DFT results

Compound, Space group, System, Functional, Remark, Calculated bandgap energy [eV], measured
GeSe2O6, "P21/c, monoclinic", -, HSE06, -, 5.83, "band gap = 5.27 eV (powder, optical diffuse reflectance)"
HgMg2STe2, "Imm2, orthorhombic", -, evGW0@r²SCAN, -, 2.20, -
TiW, Imma, on the lattice of TiV, HSE06, -, 0.00, -
InSr2BaO, "P4/mmm, tetragonal", -, HSE06, -, 0.00, -
TeO2 (tellurium(IV) oxide), "C2, monoclinic", -, r²SCAN+SOC, -, 3.41, "TeO2 (α, P41212): optical gap = 3.75 eV"
InHgPTe, "R3m, rhombohedral", "+3% biaxial strain in the (10-10) plane, other dimensions held", HSE06, doubtful: the gap is so narrow that the bands may be crossed or inverted, 0.04, -
HgAgNaGeSSe3, "P1, triclinic", -2% biaxial strain in the (010) plane, PBEsol, -, 0.36, -
Ba5Se4Te, Immm, -, DD-r²SCANH, -, 3.23, -
AgRbTe, "P63/mmc, hexagonal", -, HSE06, -, 1.28, -
ordered Mg0.75Zn0.25Se, "Amm2, orthorhombic", "+2% biaxial strain in the (010) plane, other dimensions held", r2SCAN, -, 2.52, -
Al2GaIn2As5, "Imm2, orthorhombic", -, PBEsol, -, 0.52, -
ordered Sc0.75In0.25N, "Pmmm, orthorhombic", -2.4% biaxial strain in the (010) plane, HSE12, -, 2.19, -
La2MgSr, "Pmm2, orthorhombic", -, HSE06, -, 0.00, -
Zn2Sn2PAs3, C2, -, r²SCANh, -, 1.05, -
ordered Mg0.25Zn0.75O, "P-4m2, tetragonal", -, r²SCAN0, -, 3.97, "Mg0.25Zn0.75O (alloy, P63mc): band gap = 3.83 eV (film, optical absorption)"
post-perovskite calcium tin oxide, -, -1% uniaxial strain along [100], r2SCAN, -, 3.44, "unstrained CaSnO3 (Pnma): band gap = 4.4 eV (powder, diffuse reflectance)"
Co3Ni2, C2/m, -, HSE06, doubtful: the cell isn't fully relaxed, 0.00, -
Pt3SnGe2, "P6/mmm, hexagonal", -, HSE06, -, 0.00, -
RbLiSO4, F-43m, -, PBEsol, -, 5.05, -
GaAlNP, R3m, at 4 GPa, sX-LDA, -, 0.00, -
Hg5Se4Te, R3m, +2.4% uniaxial strain along [0001], HSE06, -, 0.00, -
Ba2IrH5, I4mm, -, SOGGA, -, 0.38, -
HgTe, F-43m, -3% biaxial strain in the (001) plane, PBEsol, -, 0.00, unstrained HgTe (F-43m): band gap = 0.0 eV (300 K)
K6OTe2, "Fm-3m, cubic", -, HSE06, -, 2.11, -